Task: estimate the HSE06 result for Cu3AlSiSe5 (Cc, #9).
Answer: average volume per atom 21.5 Å³/atom

Task: estimate the r2SCAN+U+rVV10 result for Ni(BF4)F (P-1, #2).
Answer: average volume per atom 11.4 Å³/atom

Task: estimate the r2SCAN+rVV10 result for ZnSeO4 (Pnma, #62).
Answer: average volume per atom 12.2 Å³/atom

Task: estimate the r2SCAN result for RbCr3O5 (P21/m, #11).
Answer: average volume per atom 11.7 Å³/atom

Task: estimate the r2SCAN result for TiV4W8Hg2 (P21/c, #14).
Answer: average volume per atom 16.3 Å³/atom

Task: estimate the r2SCAN+U result for scheelite-type YVO4 (I41/a).
Answer: average volume per atom 11.8 Å³/atom
As measured, YVO4 (I41/amd) has a volume of 13.28 Å³/atom (diffraction).

Task: estimate the r2SCAN+U result for Y4V3SiO16 (Cm, #8).
Answer: average volume per atom 13.1 Å³/atom

Task: estimate the r2SCAN result for Sr7H12F2 (P-6, #174).
Answer: average volume per atom 14.7 Å³/atom

Task: estimate the r2SCAN result for Tb5ZrN6 (P63/mmc, #194).
Answer: average volume per atom 14.4 Å³/atom

Task: estimate the r2SCAN result for Na2CaSiO4 (P213).
Answer: average volume per atom 12.8 Å³/atom
In experiments on it, the volume is 13.08 Å³/atom (diffraction).

Task: estimate the HSE06+D3 result for LuBiO4 (P21/c, #14).
Answer: average volume per atom 12.7 Å³/atom

Task: estimate the HSE06+D3 result for InSb3Te6 (P21/m, #11).
Answer: average volume per atom 31.4 Å³/atom

Q: What does r2SCAN give for Ni3ZnAlSi5 (P3m1, #156)?
A: The average volume per atom is 14.1 Å³/atom.

Task: estimate the HSE06 result for LuIn3O6 (Ia-3, #206).
Answer: average volume per atom 13.3 Å³/atom

Task: estimate the r2SCAN+rVV10 result for KNa3Ga4Te8 (P422, #89).
Answer: average volume per atom 29.1 Å³/atom

Task: estimate the r2SCAN result for RuPt8 (P4/nmm, #129).
Answer: average volume per atom 15.1 Å³/atom

Q: What does r2SCAN+rVV10 give for Ba4CaHg2Si2 (I4/mcm, #140)?
A: The average volume per atom is 34.5 Å³/atom.

Q: What does r2SCAN give for LaBiW2O9 (P21/c, #14) (spin-unpolarized)?
A: The average volume per atom is 13.7 Å³/atom.

Q: What does r2SCAN give for BaWS4 (Pnna)?
A: The average volume per atom is 29.5 Å³/atom.

Task: estimate the r2SCAN result for Ca3Ga3Ge2SbO14 (P321).
Answer: average volume per atom 12.7 Å³/atom

Q: What does r2SCAN give for Th5Sn3 (P63/mcm, #193)?
A: The average volume per atom is 31.3 Å³/atom.
When it is measured, the volume is 30.53 Å³/atom (diffraction).

Q: What does r2SCAN give for Lu2VSi3 (P63/mmc, #194)?
A: The average volume per atom is 17.0 Å³/atom.

Task: estimate the r2SCAN result for ZrPdZn (P63/mmc).
Answer: average volume per atom 16.6 Å³/atom

Q: What does r2SCAN give for MgPt3 (R-3m)?
A: The average volume per atom is 17.3 Å³/atom.
In experiments on MgPt3 (P4/mmm), the volume is 14.00 Å³/atom (diffraction).